Simulation summary

SbSe2 (Pa-3) by mBEEF (remark: doubtful: it includes the strain energy of another functional's geometry) -> energy relative to the C2/m structure 258.5 meV/atom
Ca₂Cu₂O₂S₂Zn (I4/mmm, No. 139) by SCAN -> calculated band gap 1.09 eV
Fe2RuB3 (R32) by GGA-PBEsol -> volume 8.7 Å³/atom
A15 PdV₃ by optB86b-vdW -> density of states within about 0.2 eV of the Fermi level 1.640 states/eV per atom
Co5Pd (P-3m1) by BLYP (remark: doubtful: it includes the strain energy of another functional's geometry) -> formation energy 0.14 eV/atom
CsTlHg2Sb2 (P-3m1) by GGA-PBEsol (remark: without LO-TO splitting) -> highest zone-center phonon 133 cm-1
Au₄BiIn₂Sb (Fmmm, No. 69) by r²SCAN (remark: doubtful: it relaxed to a cell whose proportions differ from the given one's by over 8%) -> volume 23.8 Å³/atom
Mg₅Sn₃ (P4/mmm, No. 123), with the lattice vectors of Cd₅Sn₃ by GGA-PBEsol -> bulk modulus 44 GPa
Pb₇S₆Se (R3̄, No. 148) by mBEEF (remark: doubtful) -> hole mass (harmonic mean over directions) 0.153 m_e
SAsF3 (Pnma) by B1WC -> calculated band gap 3.72 eV
Ca2MgNi4Al3 (P-4m2) by TPSS (remark: doubtful: it includes the strain energy of another functional's geometry) -> formation energy -0.26 eV/atom
O₈Sr₃V₂ (R3̄m, No. 166), (101̄0) in-plane biaxial strain of -1% by HSE -> calculated smallest direct gap 5.564 eV, energy relative to the unstrained cell 1.721 meV/atom, mean in-plane stress, positive in tension -1.809 GPa [experimental value: unstrained O8Sr3V2 (R-3m): band gap 3.45 eV (powder, 295 K, UV-visible diffuse reflectance)]